crystal, space group, system, measured, theory, remark, result
TiO2, "P3_221, No. 154", -, TiO2 (P42/mnm): volume = 10.41 Å³/atom (diffraction), PET-MAD-S 1.6 (machine-learned potential), -, volume per atom 19.7 Å³ per atom
CaMn2Sb2, P-3m1, at 2 GPa, -, PBE, -, volume per atom 24.6 Å³ per atom
TlGaPAs, "Pmm2, No. 25", (001) in-plane biaxial strain of -1.5%, -, MACE-MPA-0 (machine-learned potential), -, total energy per atom referenced to zero strain 2.219 meV/atom; ⟨σ_∥⟩ (tension positive) -0.954 GPa
Ba3HfNb2O9, P4/mmm, -, -, r2SCAN, -, volume per atom 14.0 Å³ per atom
ScYAl2O6, "P4/mmm, No. 123", -, -, MACE-MPA-0 (machine-learned potential), -, "elastic stiffness constant C44 103.1 GPa; Poisson's ratio (Voigt–Reuss–Hill average) 0.259; polycrystalline longitudinal elastic wave velocity v_l 8.669 km/s; speed of sound (shear waves, polycrystal) 4.941 km/s; Debye temperature Θ_D from the average sound velocity 761.2 K"
ZrMoN2, R-3m, -1.5% biaxial strain in the (10-10) plane, -, PBE, -, out-of-plane strain normal to (10-10) 1.846 %
HfVO4, "Pc, No. 7", -, -, PET-OMat-S (machine-learned potential), -, bulk modulus K 202 GPa
Sr2TiNbO6, "P4/mmm, No. 123", "ε_biax = -2.4% in the (110) plane, all other strains zero", -, PBEsol, -, calculated band-gap energy 0.00 eV
PbSi3C2Ge2, "P3m1, No. 156", at the lattice parameters of SnSi3C2Ge2, -, r2SCAN, -, calculated band-gap energy 0.00 eV
PbGeCl4, R-3m, -, -, GLLB-SC, -, calculated band-gap energy 5.18 eV
SrPbY4O8, "Amm2, No. 38", -, -, PBE, -, calculated band-gap energy 2.94 eV
Pd4C, "Pm-3m, No. 221", -, -, LDA, doubtful: it includes the strain energy of another functional's geometry, E_form 0.30 eV/atom
InB3N2As2, "P3m1, No. 156", at the lattice parameters of GaB3N2As2, -, rev-vdW-DF2, -, density of states within about 0.2 eV of the Fermi energy 0.190 states/eV per atom
elpasolite Rb2KInF6, -, (001) in-plane biaxial strain of +3.6%, "unstrained Rb2KInF6 (Fm-3m): volume = 18.78 Å³/atom (298 K, diffraction)", SevenNet-l3i5 (machine-learned potential), -, volume per atom 21.4 Å³ per atom
SnSeTe, -, nanosheet, -, SevenNet-l3i5 (machine-learned potential), -, average in-plane Young's modulus Y_2D 25.51 N/m
Mg2CeCu9, "P6_3/mmc, No. 194", (11-20) in-plane biaxial strain of -2%, "unstrained Mg2CeCu9 (P63/mmc): band gap = 0 eV (a metal, no gap)", r2SCAN, -, calculated band-gap energy 0.00 eV
SnSi3O8, "Fmm2, No. 42", -, -, PBE, -, volume per atom 20.3 Å³ per atom
Ti3V2N5, "R-3m, No. 166", +3% uniaxial strain parallel to [0001], -, LDA, -, density of states within about 0.2 eV of the Fermi energy 0.529 states/eV per atom
InGaCuO4, "R3m, No. 160", +1% uniaxial strain parallel to [0001], -, PBEsol, -, density of states within about 0.2 eV of the Fermi energy 0.352 states/eV per atom; degree of spin polarisation around E_F -83.08 %; largest single-site spin moment (m_max) 0.614 Bohr magnetons; total energy per atom referenced to zero strain 0.552 meV/atom; stress along the uniaxial loading direction (positive for tension) 1.082 GPa
MoWO5, "Amm2, No. 38", -, -, PBEsol, -, density 6.522 g/cm³; mean nearest-neighbor separation 1.897 angstrom; unit cell dimension a 3.783 angstrom; lattice constant b 3.738 angstrom; c 12.95 angstrom; mean bond length between the Mo site and its 6 nearest neighbours 1.965 angstrom
SnMgS2, P-6m2, -, -, PBE0@PBE, -, calculated lowest direct band-gap energy E_dir 1.889 eV
CoNiP2, P4/mmm, -, -, MACE-MPA-0 (machine-learned potential), -, volume per atom 11.4 Å³ per atom
InSb2Ga3N6, P31m, -, -, PET-OMat-S (machine-learned potential), -, bulk modulus K 102 GPa
TaCo7, "P4/mmm, No. 123", -, -, r2SCAN, -, density of states within about 0.2 eV of the Fermi energy 0.692 states/eV per atom; degree of spin polarisation around E_F -84.94 %; largest single-site spin moment (m_max) 2.069 Bohr magnetons